Calculated properties

wurtzite AlN (P6$_3$mc), in the GaN lattice / PET-MAD-S 1.6 (machine-learned potential) / elastic constant C44: 108.0 GPa / Poisson's ratio (Hill average): 0.172 / longitudinal speed of sound in a polycrystal: 10.08 km/s / transverse speed of sound in a polycrystal: 6.345 km/s / elastic Debye temperature: 924.8 K; vs observed: unstrained AlN (P63mc): C44 = 118 GPa, longitudinal speed of sound = 10.4 km/s, transverse speed of sound = 6.4 km/s (from the single-crystal elastic constants); unstrained AlN (wurtzite, P63mc): Poisson's ratio = 0.239, Debye temperature = 1150 K
orthorhombic ZnCdGe$_4$O$_{10}$ (Amm2) / vdW-DF-cx (remark: doubtful: it includes the strain energy of another functional's geometry) / formation energy: -1.50 eV per atom
SnGe7Si2 (R3m) / r2SCAN meta-GGA / formation energy: 0.05 eV per atom
tetragonal HgCoPb$_2$O$_4$ (P4/mmm) / WC / calculated band gap: 0.00 eV
Sb2O5 (P21/c), -1.6% biaxial strain in the (100) plane / PET-MAD-S 1.6 (machine-learned potential) / energy relative to the unstrained cell: 6.399 meV/atom / mean in-plane stress, positive in tension: -5.613 GPa
rhombohedral SiSn (R$\bar{3}$m) / DFT (PBE) / volume: 27.8 Å³ per atom
cubic Au$_7$Nb (Im$\bar{3}$m), in the FeAu$_7$ lattice / DFT (PBE) / mean distance to the nearest neighbour: 2.830 Å / mean distance from the Nb site to its 8 nearest neighbours: 2.830 Å
rhombohedral Ga$_2$TeSe (R3m) / PET-OMat-S+D3(BJ) (machine-learned potential) (remark: without LO-TO splitting) / highest zone-center phonon: 285 cm⁻¹
Ba2ZrTiO6 (P4mm), +1% uniaxial strain along [100] / HSE03 / calculated smallest direct gap: 3.814 eV
hexagonal BP (P$\bar{6}$m2) / rev-vdW-DF2 / elastic constant C33: 28.98 GPa / elastic constant C44: 6.67 GPa / Poisson's ratio (Hill average): 0.230; vs observed: BP (F-43m): Poisson's ratio = 0.19
rhombohedral CSi$_3$ (R3m) / rVV10 / density of states within about 0.2 eV of the Fermi level: 0.176 states/eV per atom / mean Fermi velocity: 6.316 10⁵ m/s
tetragonal In$_2$PSb (P$\bar{4}$m2) / PET-OMAD-S (machine-learned potential) / volume: 23.6 Å³ per atom
monoclinic AlScO$_3$ (Cm), ε = -3.6% along [001], all other strain components zero / DFT (PBE) / calculated smallest direct gap: 4.271 eV
trigonal WMoN$_2$ (P3m1), ε$_{biax}$ = +1% in the (10$\bar{1}$0) plane, all other strains zero / DFT (PBE) / density of states within about 0.4 eV of the Fermi level: 0.478 states/eV per atom / energy relative to the unstrained cell: 5.604 meV/atom / mean in-plane stress, positive in tension: 8.642 GPa
TaN (P-62m), +1.5% biaxial strain in the (0001) plane / r2SCAN meta-GGA / calculated band gap: 0.00 eV; vs observed: unstrained TaN (ε, hexagonal, P-62m): band gap = 0 eV (a metal, no gap)
tetragonal Ru$_7$Nb$_2$Ta$_5$ (P4/mmm), (001) biaxial strain, ε = +1.5% / DFT (PBEsol) (remark: doubtful) / energy relative to the unstrained cell: 6.568 meV/atom
Pb2SnHfO6 (P4/mmm) / DFT-LDA / density: 10.06 g/cm³ / mean distance to the nearest neighbour: 2.183 Å / lattice constant a: 4.067 Å / lattice constant c: 8.055 Å / mean distance from the Hf site to its 6 nearest neighbours: 2.035 Å
rhombohedral GaZnPtBa (R3m) / PET-OMAD-S (machine-learned potential) / elastic constant C44: 10.57 GPa / Poisson's ratio (Hill average): 0.337 / longitudinal speed of sound in a polycrystal: 3.189 km/s / transverse speed of sound in a polycrystal: 1.582 km/s / elastic Debye temperature: 183.7 K
hexagonal Zn$_3$S$_2$Se (P6$_3$mc) / PBEsol+D3(BJ) / energy relative to the P3m1 order with 33% unlike pairs: 0.045 meV/atom
monoclinic NbTaP$_2$ (Pc), ε$_{biax}$ = +2% in the (001) plane, all other strains zero / PET-OMat-S+D3(BJ) (machine-learned potential) / lowest optical phonon at the zone centre (negative if imaginary): 126.3 cm⁻¹
MoTe$_2$, ultrathin sheet, uniaxial strain of +0.75% in the sheet plane, transverse to the shortest primitive vector / PW91 / density of states within about 0.2 eV of the Fermi level: 0.241 states/eV per atom
trigonal V$_2$Hf$_3$Se$_{10}$ (P$\bar{3}$m1), (0001) biaxial strain, ε = +3% / PBE+D3(BJ) / strain normal to the (0001) plane: -1.388 %
Cu2ZnSnO4 (P-3m1) / DFT (PBEsol) / lattice constant a: 3.247 Å / lattice constant c: 11.44 Å / density: 5.962 g/cm³ / mean distance to the nearest neighbour: 1.886 Å / shortest distance from O to its first shell of neighbours: 1.761 Å / longest distance from O to its first shell of neighbours: 1.875 Å
rhombohedral WGa$_3$Al$_3$O$_{12}$ (R3) / HSE06 hybrid DFT / calculated band gap: 4.29 eV
orthorhombic Nb$_2$VCoO$_8$ (Cmm2) / r2SCAN meta-GGA / largest spin moment on one atom: 1.030 μB
tetragonal TiOF$_2$ (P4/mmm), P = 1.5 GPa / DFT-LDA / volume: 13.4 Å³ per atom
cubic BiCs$_3$ (Fm$\bar{3}$m) / DFT (PBE) / bulk modulus: 8 GPa
tetragonal ZnO (P4$_2$/mnm), ε$_{biax}$ = +1% in the (001) plane, all other strains zero / DFT (PBE) (remark: without LO-TO splitting) / highest zone-center phonon: 538 cm⁻¹; vs observed: unstrained ZnO (P63mc): highest zone-centre phonon = 551.7 cm⁻¹ (single crystal, 10 K, inelastic neutron scattering)
In3GaSe4 (I-42m), +1.5% uniaxial strain along [001] / PET-OMAD-S (machine-learned potential) / volume: 25.7 Å³ per atom
monoclinic Mo$_4$S$_3$Te$_5$ (Cm), under uniaxial strain of -0.75% in the [100] direction / rev-vdW-DF2 / energy relative to the unstrained cell: 0.228 meV/atom / uniaxial stress, positive in tension: -0.352 GPa
monoclinic Al$_9$Pt$_2$ (P2$_1$/c), (001) biaxial strain, ε = +1.5% / DFT (PBEsol) / lattice constant a: 6.478 Å / lattice constant b: 6.459 Å / lattice constant c: 8.769 Å / density: 5.764 g/cm³ / mean distance to the nearest neighbour: 2.569 Å / shortest distance from Al to its first shell of neighbours: 2.527 Å
monoclinic Al$_3$BN$_4$ (Pm), P = 4 GPa / DFT (PBE) / volume: 9.3 Å³ per atom